Crystal & Space group & Case & Theory & Remark & Result & experiment \\
\hline
B$_{4}$PAsSb$_{2}$ & I$\bar{4}$2m, #121 & +3% biaxial strain in the (001) plane & DFT-r2SCAN & - & volume 15.9 Å^3/atom & - \\
ordered GaAlTe$_{2.5}$Se$_{0.5}$ & Cm, #8 & - & r²SCAN+D4 & - & calculated E$_{g}$ 1.12 eV & - \\
HfFe$_{5}$ & F$\bar{4}$3m, #216 & - & DFT-PBEsol & - & lowest Γ-point phonon frequency excluding acoustic modes (imaginary reported as negative) 167.8 cm-1 & - \\
Ca2LaTaO6 & C2/m & - & r²SCAN+D3(BJ)-ATM & without LO-TO splitting & top zone-centre optical mode 780 cm-1 & - \\
Ni$_{5}$CuAl$_{4}$ & P4/mmm, #123 & - & HSEsol & - & calculated E$_{g}$ 0.00 eV & - \\
Cr$_{3}$Si & Pm$\bar{3}$n, #223 & -3% biaxial strain in the (111) plane & PET-OMAD-S (machine-learned potential) & - & lowest Γ-point phonon frequency excluding acoustic modes (imaginary reported as negative) 223.6 cm-1 & - \\
CaYCuGa & F$\bar{4}$3m, #216 & - & DFT-PBEsol & without LO-TO splitting & top zone-centre optical mode 206 cm-1 & - \\
zircon-type YVO$_{4}$ & - & - & DFT-r2SCAN & - & volume 13.3 Å^3/atom & volume = 13.28 Å³/atom (diffraction) \\
Cs$_{2}$MgSiS$_{4}$ & I$\bar{4}$2m, #121 & - & DFT-PBEsol & - & effective mass of electrons 0.32 m_0 & - \\
Mg2Cd3ZnS6 & C222 & - & DFT-PBEsol & - & heat of formation -0.93 eV per atom & - \\
rhombohedral LaGaO$_{3}$ & R$\bar{3}$c, #167 & +1.2% biaxial strain in the (0001) plane & DFT-PBEsol & - & volume 11.9 Å^3/atom & unstrained LaGaO3 (R-3c): volume = 11.91 Å³/atom (diffraction) \\
ZnWO4 & P2/c & +2% uniaxial strain along [010], other dimensions held & MACE-MPA-0+D3(BJ) (machine-learned potential) & - & lowest Γ-point phonon frequency excluding acoustic modes (imaginary reported as negative) 94.81 cm-1 & - \\
ScZrGe$_{2}$As$_{2}$ & P4mm, #99 & - & DFT-r2SCAN & - & heat of formation -0.74 eV per atom & - \\
Al5PAs3Sb & Imm2 & - & LAK & doubtful & m$_{h}$* (harmonic average over directions) 0.324 m_0 & - \\
tetragonal scheelite BiVO$_{4}$ & - & +2% uniaxial strain along [001], other dimensions held & DFT (LDA) & - & strain energy per atom 2.844 meV atom⁻¹; uniaxial stress (+ tensile, − compressive) 3.566 GPa & - \\
YPd$_{2}$Sn & Fm$\bar{3}$m, #225 & - & BEEF-vdW & - & volume 20.0 Å^3/atom & volume = 18.81 Å³/atom (diffraction) \\